DFT results

formula  space group  system  measured  theory  remark  volume [Å³/atom]
half-Heusler RuTaSb  -  -  -  PBEsol  -  19.2
3R-WSe2  R3m  +0.5% biaxial strain in the (0001) plane  unstrained WSe2 (P63/mmc): volume 20.26 Å³/atom (diffraction)  LDA  -  19.7
InHg2RbSe4  I222  -  -  AM05  -  33.2
HfCo2Ga  Fm-3m  -3% uniaxial strain along [111]  -  HSE06  doubtful  14.4